Simulation summary

## rhombohedral lithium niobate (R3c)
HSE06@PBE results
calculated band gap: 5.48 eV
experiment: optical gap = 3.8 eV (single crystal, onset of fundamental absorption, approximate)

## trigonal ordered Mg$_{0.5}$Zn$_{0.5}$Te (P3m1)
HSEsol results
calculated band gap: 2.13 eV

## MoSeTe, sheet, two layers, turned 180°, Te over Mo
DFT-HSE06 results
calculated band gap: 1.17 eV

## wurtzite aluminum phosphide
PW91 results
calculated band gap: 2.01 eV
experiment: AlP (F-43m): band gap = 2.45 eV (300 K, indirect)

## monoclinic ordered PbS$_{0.5}$Se$_{0.25}$Te$_{0.25}$ (Pm)
DFT-PBE results
calculated band gap: 0.32 eV

## platinum ditelluride, nanosheet
DFT-r2SCAN results
calculated band gap: 0.81 eV

## platinum
MS2 results
calculated band gap: 0.00 eV
experiment: band gap = 0 eV (a metal, no gap)

## trigonal ordered Cd$_{0.5}$Hg$_{0.5}$Se (P3m1)
TASK results
calculated band gap: 0.77 eV

## PbHgTe$_{2}$, nanosheet
DFT-HSE06 results
calculated band gap: 1.17 eV

## tetragonal Re$_{6}$GaIr (P4/mmm), 1 + 1 superlattice
SCAN results
calculated band gap: 0.00 eV

## indium monotelluride, nanosheet, two layers, turned 180°, Te over Te
DFT-HSE06 results
calculated band gap: 1.86 eV

## trigonal Mg$_{3}$O$_{2}$S (P$\bar{3}$m1)
LDA (VWN) results
calculated band gap: 0.37 eV

## CuAu-ordered AlGaN2 (P-4m2), 1 + 1 superlattice
HSE06@PBE results
calculated band gap: 3.95 eV

## AuBiNCl (R3m)
rSCAN results
calculated band gap: 0.00 eV

## ordered AlSe$_{0.5}$S$_{0.5}$, nanosheet
BLYP+D3 results
calculated band gap: 2.24 eV

## rhombohedral ordered Cd$_{0.5}$Zn$_{0.5}$S$_{0.5}$Se$_{0.5}$ (R3m)
PBE+D3(BJ) results
calculated band gap: 1.14 eV
experiment: Cd0.5Zn0.5S0.5Se0.5 (wurtzite, P63mc): band gap = 2.43 eV (film, 300 K, optical transmission)

## tetragonal Li$_{4}$Ag$_{2}$BiSb (P$\bar{4}$m2), 1 + 1 superlattice
revTPSS results
calculated band gap: 0.00 eV

## hexagonal close-packed iridium
WC results
calculated band gap: 0.00 eV
experiment: Ir (Fm-3m): band gap = 0 eV (a metal, no gap)

## ZrSeTe, sheet, two layers, parallel, Se over Te
DFT-PBEsol results
calculated band gap: 0.00 eV

## Nb6GaSb (Pm-3), 1 + 1 superlattice
PW91 results
calculated band gap: 0.00 eV

## rhombohedral Th$_{2}$Sn$_{3}$Bi$_{3}$ (R$\bar{3}$m), 2 + 2 superlattice
DFT-PBEsol results
calculated band gap: 0.00 eV

## trigonal Mg$_{3}$AsP (P3m1), 1 + 1 superlattice
HSE06@PBE results
calculated band gap: 1.72 eV

## tetragonal Ba$_{2}$Sb (I4/mmm)
SCAN results
calculated band gap: 0.00 eV

## In2Al2AsPSb2 (Pmm2), 1 + 1 superlattice
B3LYP results
calculated band gap: 1.20 eV

## trigonal ordered Cd$_{0.5}$Hg$_{0.5}$O (P3m1)
DFT-PBE results
calculated band gap: 0.00 eV

## wurtzite aluminum arsenide (P6$_{3}$mc)
DFT-PBE results
calculated band gap: 1.68 eV
experiment: AlAs (zincblende, F-43m): band gap = 2.15 eV (300 K, indirect)

## cubic perovskite cesium cadmium fluoride (Pm$\bar{3}$m)
PBE0@PBE results
calculated band gap: 6.16 eV

## tetragonal ordered W$_{0.75}$Mo$_{0.25}$ (P4$_{2}$/mmc)
DFT-PBE results
calculated band gap: 0.00 eV

## trigonal HfNbCN (P3m1)
DFT-PBE results
calculated band gap: 0.00 eV

## hexagonal MoSSe (P6$_{3}$mc)
PBE+D3(BJ) results
calculated band gap: 0.69 eV
experiment: MoSSe (Janus 1H monolayer, P3m1): optical gap = 1.75 eV (monolayer, 77 K, photoluminescence)

## monoclinic FeNiB$_{2}$ (P2$_{1}$/m), 2 + 2 superlattice
DFT-PBEsol results
calculated band gap: 0.00 eV

## monoclinic ordered KBr$_{0.25}$Cl$_{0.25}$I$_{0.5}$ (Cm), 1 + 1 superlattice
DFT-HSE06 results
calculated band gap: 5.15 eV